Computed values

| Crystal | Space group | Case | Theory | Remark | Result | experiment |
|---|---|---|---|---|---|---|
| S4 Sn1 Zr1 | - | 2D sheet | HSE06@PBE | - | calculated minimum direct band gap 1.770 eV | - |
| trigonal Ca1 Co1 F6 Mg1 | P-31c, trigonal | - | r²SCAN | - | calculated band gap on the k-point mesh, which may exceed the true gap (0 if below 0.1 eV) 2.02 eV | - |
| TaW2Mo2C5 | P3m1 | at 1.5 GPa | PW91 | - | DOS near EF (about ±0.2 eV) 0.285 states/eV per atom | - |
| trigonal Ga1 In2 N3 | P3m1, trigonal | - | GGA-PBEsol | doubtful: it includes the strain energy of another functional's geometry | formation energy from the elements -0.1 eV atom⁻¹ | - |
| monoclinic Cu4 Ni3 | C2/m, monoclinic | uniaxial strain ε = +0.5% along [010] | GGA-PBEsol | - | volume per atom 11 Å^3/atom | - |
| orthorhombic B3 N2 P1 | Imm2, orthorhombic | +1.6% uniaxial deformation along [100], cell otherwise fixed | GFN1-xTB (tight binding) | - | CBM effective mass 0.66 m₀ | - |
| monoclinic ordered Cd0.8Zn0.2Te | Cm, monoclinic | -1.5% isotropic strain within the (001) plane | Stillinger-Weber (force field) | - | E_strain 3.417 meV atom⁻¹; ⟨σ∥⟩ (tension positive) -1.125 GPa | - |
| Zr2V3Fe9P7 | P-6 | - | GGA-PBE | - | lattice parameter a 9.139 Å; cell parameter along the c axis 3.582 Å | - |
| hexagonal ordered W0.5Mo0.5S2 | P-6m2, hexagonal | uniaxial strain ε = +2% along [1-100] | PBE0@PBE | - | calculated minimum direct band gap 2.817 eV | unstrained W0.5Mo0.5S2 (alloy, P63/mmc): smallest direct gap 1.86 eV (300 K, A exciton transition energy, exciton binding not added) |
| Pd2AlSi2 | P-3m1 | on the lattice of Co2AlSi2 | PW91 | - | DOS near EF (about ±0.2 eV) 0.253 states/eV per atom | - |
| tetragonal Ge2 O6 Pb1 Sr1 | P4/mmm, tetragonal | - | GGA-PBEsol | - | volume per atom 11 Å^3/atom | - |
| orthorhombic Al1 Ga2 N3 | Cmcm, orthorhombic | - | HSE06@PBE | - | calculated minimum direct band gap 2.948 eV | Al1 Ga2 N3 (alloy, P63mc): band gap 4.09 eV (film, photoluminescence peak) |
| Ga5 In1 Te6 | - | 2D sheet | GGA-PBEsol | - | hole effective mass mh* harmonically averaged over directions 0.351 m₀ | - |
| cubic perovskite lead titanate | - | - | WC | doubtful | CBM effective mass 0.68 m₀ | - |
| tetragonal Ba3 Hf1 O9 Sn2 | P4/mmm, tetragonal | -3% isotropic strain within the (001) plane | GGA-PBE | - | volume per atom 14 Å^3/atom | - |
| Mo6PbS8 | R-3 | -1.2% biaxial strain in the (0001) plane | GGA-PBEsol | - | E_strain 2.472 meV atom⁻¹; ⟨σ∥⟩ (tension positive) -1.780 GPa | - |
| ErGa3 | Pm-3m | - | GGA-PBEsol | - | lattice parameter a 4.164 Å; volumetric mass density 8.659 g/cm^3; avg. NN distance rNN 2.944 Å; shortest center-to-vertex distance in the Ga coordination polyhedron 2.944 Å; maximum first-shell bond length around gallium 2.944 Å | a = 4.211 Å (diffraction) |
| Pb2Zr2N3F3 | Pmmm | - | PET-MAD-S 1.6 (machine-learned potential) | - | shear modulus (VRH average) 53.13 GPa; polycrystalline Young's modulus (Hill) 139.6 GPa; Poisson's ratio νH in the Hill approximation 0.314; vL (polycrystal) 5.052 km/s; transverse acoustic velocity vT in polycrystalline form 2.633 km/s; Debye temperature from elastic wave velocities 355.1 K | - |
| ilmenite-type manganese metastannate | R-3, rhombohedral | - | GGA-PBE | - | formation energy from the elements -1.5 eV atom⁻¹ | - |
| rhombohedral Bi8 Te9 | R-3m, rhombohedral | +1% isotropic strain within the (0001) plane | PET-OMAD-S+D3(BJ) (machine-learned potential) | - | volume per atom 32 Å^3/atom | unstrained Bi8 Te9 (R-3m): volume 34.02 Å³/atom (diffraction) |
| rhombohedral ordered ZnS0.2Se0.8 | R3m, rhombohedral | +0.5% isotropic strain within the (0001) plane | PET-MAD-S 1.6+D3(BJ) (machine-learned potential) | - | E_strain 0.445 meV atom⁻¹; ⟨σ∥⟩ (tension positive) 0.662 GPa | - |
| LaYAl2O6 | I-42m | -1.5% uniaxial strain along [001] | GGA-PBEsol | - | volume per atom 10 Å^3/atom | - |
| rock-salt strontium selenide | Fm-3m, cubic | - | DFT-LDA | - | static k value 11 | static permittivity 8.5 |
| trigonal ordered WS0.5Se1.5 | P3m1, trigonal | - | HSE | - | calculated band gap 1.4 eV | - |